Simulation summary

## C1 Ge1 Pb1 Sn1 in P3m1
MACE-MPA-0 (machine-learned potential) results
remark: without LO-TO splitting
top optical phonon: 459 cm-1

## molybdenum diselenide, freestanding sheet
SCAN results
remark: without LO-TO splitting
top optical phonon: 358 cm-1

## Ga2 In1 P3 in C222
PBEsol results
remark: without LO-TO splitting
top optical phonon: 368 cm-1

## Cu1 O1 Tl1 in Cmme
SevenNet-0 (machine-learned potential) results
remark: doubtful: it relaxed to a cell whose proportions differ from the given one's by over 8%; without LO-TO splitting
top optical phonon: 783 cm-1

## platinum(II) sulfide in P4<sub>2</sub>/mmc, +3% equibiaxial strain in (100)
rev-vdW-DF2 results
remark: without LO-TO splitting
top optical phonon: 428 cm-1

## silica in Fd-3m, under uniaxial strain of +2.4% in the [111] direction, other dimensions fixed
Vashishta (force field) results
remark: without LO-TO splitting
top optical phonon: 533 cm-1
observed: unstrained SiO2 (rutile (stishovite), P42/mnm): highest zone-centre phonon 967 cm⁻¹ (Raman scattering)

## zinc-blende SiGe in F-43m
rev-vdW-DF2 results
remark: without LO-TO splitting
top optical phonon: 396 cm-1
observed: Si0.5Ge0.5 (diamond-type random alloy, Fd-3m): highest zone-centre phonon 490 cm⁻¹ (film, 300 K, Raman scattering)

## N1 O2 Ru1 Sr1 in P4/mmm
PET-OMat-S (machine-learned potential) results
remark: without LO-TO splitting
top optical phonon: 568 cm-1

## CaFCl in P63/mmc, +2% biaxial strain in the (11-20) plane, other dimensions held
PBE results
remark: without LO-TO splitting
top optical phonon: 298 cm-1

## rock-salt InSb in Fm-3m, +1% biaxial strain in the (001) plane
LDA results
remark: without LO-TO splitting
top optical phonon: 118 cm-1
observed: unstrained InSb (F-43m): highest zone-centre phonon 179.5 cm⁻¹ (300 K, THz-TDS and far-FTIR reflectivity)

## Al4 Co1 Cu1 O8 in F-43m
MACE-MPA-0 (machine-learned potential) results
remark: without LO-TO splitting
top optical phonon: 711 cm-1

## Ba2 Nb1 O6 Y1 in P4/mmm
MACE-MPA-0 (machine-learned potential) results
remark: without LO-TO splitting
top optical phonon: 752 cm-1
observed: Ba2 Nb1 O6 Y1 (Fm-3m): highest zone-centre phonon 806 cm⁻¹ (powder, Raman)

## Ti3TaSi4 in Pmmm
PET-MAD-S 1.6 (machine-learned potential) results
remark: without LO-TO splitting
top optical phonon: 408 cm-1

## Fe3 Ni1 P1 in Pm-3m
PET-OMat-S (machine-learned potential) results
remark: without LO-TO splitting
top optical phonon: 580 cm-1

## C1 Pb3 in P-4m2
PET-OMat-S (machine-learned potential) results
remark: without LO-TO splitting
top optical phonon: 435 cm-1

## Cu1 Ga2 Na1 O4 in P-6m2
MACE-MPA-0 (machine-learned potential) results
remark: without LO-TO splitting
top optical phonon: 671 cm-1